Simulation summary

Calculations on Ba3Sb2S7 [C2/c] with r2SCAN+rVV10 (remark: without LO-TO splitting) yield a top optical phonon of 492 cm⁻¹.
With PBEsol+U, we obtain for Eu2GeSe4 [P2_1] (remark: without LO-TO splitting) a top optical phonon of 287 cm⁻¹.
Calculations on NaVSe2 [R-3m] with r2SCAN meta-GGA (remark: without LO-TO splitting) yield a top optical phonon of 278 cm⁻¹.
With r2SCAN meta-GGA, we obtain for Li4Al3Ge3O12I sodalite (remark: without LO-TO splitting) a top optical phonon of 919 cm⁻¹.
Calculations on K2Mn3V2O8(CO3) [P63/m] with r2SCAN+U (remark: without LO-TO splitting) yield a top optical phonon of 1434 cm⁻¹.
With r2SCAN meta-GGA, we obtain for AgScSeS [Cm] (remark: without LO-TO splitting) a top optical phonon of 304 cm⁻¹.
With r2SCAN meta-GGA, we obtain for Si [C2/m] (remark: without LO-TO splitting) a top optical phonon of 542 cm⁻¹. In experiments on Si (Fd-3m), the highest zone-centre phonon is 521 cm⁻¹ (at room temperature, by Raman spectroscopy).
With r2SCAN+rVV10, we obtain for CaLa2Te4 [I-42d] (remark: without LO-TO splitting) a top optical phonon of 169 cm⁻¹.